Computed values

Mg6SSe4Te (No. 156) was studied in MACE-MPA-0 (machine-learned potential), where its lowest optical phonon frequency at Γ (imaginary shown as negative) equals 28.78 cm⁻¹.

RaAs2O6 (No. 162) was studied in DFT-PBEsol, where its lowest optical phonon frequency at Γ (imaginary shown as negative) equals 82.18 cm⁻¹.

Within MACE-MPA-0 (machine-learned potential), Hf5FeAg4 (No. 123) is found to have a lowest optical phonon frequency at Γ (imaginary shown as negative) of 29.70 cm⁻¹.

Ti4InGaC2 (No. 166) was studied in DFT-PBEsol, where its lowest optical phonon frequency at Γ (imaginary shown as negative) equals 79.49 cm⁻¹.

Ta8Nb2Pd (C2/m) was studied in SevenNet-0 (machine-learned potential), where its lowest optical phonon frequency at Γ (imaginary shown as negative) equals 49.17 cm⁻¹.

Within PET-OMat-S (machine-learned potential), Co2Au5Si (Pbam) is found to have a lowest optical phonon frequency at Γ (imaginary shown as negative) of 18.87 cm⁻¹.

TiNi3Au2 (No. 65) was studied in DFT-PBEsol, where its lowest optical phonon frequency at Γ (imaginary shown as negative) equals 89.14 cm⁻¹.

Within PET-MAD-S 1.6 (machine-learned potential), Pb2HgSe2Te (No. 8) is found to have a lowest optical phonon frequency at Γ (imaginary shown as negative) of 28.94 cm⁻¹.

rhombohedral UCdO4 ((0001) biaxial strain, ε∥ = +4.5%, ε⊥ = 0) was studied in DFT-PBEsol, where its lowest optical phonon frequency at Γ (imaginary shown as negative) equals 62.63 cm⁻¹, its average ε∞ equals 7.265, its zero-frequency electronic refractive index (directional average) equals 2.695 and its double refraction (ne − no) equals -0.300.

Within MACE-MPA-0 (machine-learned potential), K6OSe2 (P-3m1) is found to have a lowest optical phonon frequency at Γ (imaginary shown as negative) of -40.27 cm⁻¹.

Within PET-MAD-S 1.6 (machine-learned potential), ZrGe5P8 (No. 82) is found to have a lowest optical phonon frequency at Γ (imaginary shown as negative) of -56.11 cm⁻¹.

Within DFT-PBEsol, GaVO4 (No. 65) is found to have a lowest optical phonon frequency at Γ (imaginary shown as negative) of -378.3 cm⁻¹.

Mn4Rh4Ir3PtSi4 (No. 215) was studied in MACE-MPA-0 (machine-learned potential), where its lowest optical phonon frequency at Γ (imaginary shown as negative) equals 71.37 cm⁻¹.

Within MACE-MPA-0 (machine-learned potential), SrVNiAs2 (No. 119) is found to have a lowest optical phonon frequency at Γ (imaginary shown as negative) of 84.63 cm⁻¹.

Within DFT-PBEsol, Pd7Al (No. 139) is found to have a lowest optical phonon frequency at Γ (imaginary shown as negative) of 102.0 cm⁻¹.

Within PET-MAD-S 1.6 (machine-learned potential), Cs2SiCl5Br (I4mm) is found to have a lowest optical phonon frequency at Γ (imaginary shown as negative) of 57.80 cm⁻¹.

Within DFT-PBEsol, Sc4Li3Zn (No. 123) is found to have a lowest optical phonon frequency at Γ (imaginary shown as negative) of 76.02 cm⁻¹.

Ti3TaIn2C2 (No. 156) was studied in DFT-PBEsol, where its lowest optical phonon frequency at Γ (imaginary shown as negative) equals 66.74 cm⁻¹.

Within SevenNet-l3i5 (machine-learned potential), LaAuCu2 (R3m) is found to have a lowest optical phonon frequency at Γ (imaginary shown as negative) of 68.56 cm⁻¹.

Within r²SCAN+D3(BJ), CBr4N2S3 (Pna21) (at 1 GPa) is found to have a lowest optical phonon frequency at Γ (imaginary shown as negative) of 34.15 cm⁻¹.

PbS2 (No. 14) was studied in r²SCAN+rVV10, where its lowest optical phonon frequency at Γ (imaginary shown as negative) equals 20.62 cm⁻¹.

HfCr4Al3 (No. 123) was studied in MACE-MPA-0 (machine-learned potential), where its lowest optical phonon frequency at Γ (imaginary shown as negative) equals 84.83 cm⁻¹.

InB3Al4N8 (No. 160) was studied in PET-OMat-S (machine-learned potential), where its lowest optical phonon frequency at Γ (imaginary shown as negative) equals 56.51 cm⁻¹.

MgLi3 (Pm-3m) (on the lattice of MgGa3) was studied in DFT-PBEsol, where its lowest optical phonon frequency at Γ (imaginary shown as negative) equals 236.9 cm⁻¹.

Within DFT (LDA), CoRh (P4/nmm) is found to have a lowest optical phonon frequency at Γ (imaginary shown as negative) of 153.8 cm⁻¹.

In2PAs (No. 123) was studied in GFN1-xTB (tight binding), where its lowest optical phonon frequency at Γ (imaginary shown as negative) equals 11.30 cm⁻¹.

Within PET-OMAD-S (machine-learned potential), Zn2Pb3SnS6 (No. 156) is found to have a lowest optical phonon frequency at Γ (imaginary shown as negative) of -98.10 cm⁻¹.

SrLa2Ni3Ag3 (P-62m) was studied in PET-OMat-S (machine-learned potential), where its lowest optical phonon frequency at Γ (imaginary shown as negative) equals 49.35 cm⁻¹.

Fe8Co3Pt2Ni3 (No. 38) was studied in EAM (force field), where its lowest optical phonon frequency at Γ (imaginary shown as negative) equals 57.40 cm⁻¹.

Within DFT-PBEsol, CaBaTi2O6 (No. 99) is found to have a lowest optical phonon frequency at Γ (imaginary shown as negative) of -89.26 cm⁻¹, an average ε∞ of 6.138, a zero-frequency electronic refractive index (directional average) of 2.477 and a double refraction (ne − no) of -0.093.

Mn5Ta (No. 189) was studied in SevenNet-0 (machine-learned potential), where its lowest optical phonon frequency at Γ (imaginary shown as negative) equals 100.2 cm⁻¹.

As measured, unstrained SiC (3C, F-43m) has a refractive index of 2.6916 (at 498 nm). As measured, unstrained SiC (F-43m) has an electronic permittivity of 6.52. As measured, unstrained SiC (α (4H or 6H)) has a size of the birefringence of 0.043 (single crystal, at 589 nm). Within AM05, 3C-SiC ((111)-plane biaxial strain: +1%) is found to have a lowest optical phonon frequency at Γ (imaginary shown as negative) of 769.0 cm⁻¹, an average ε∞ of 7.097, a zero-frequency electronic refractive index (directional average) of 2.664 and a double refraction (ne − no) of -0.017.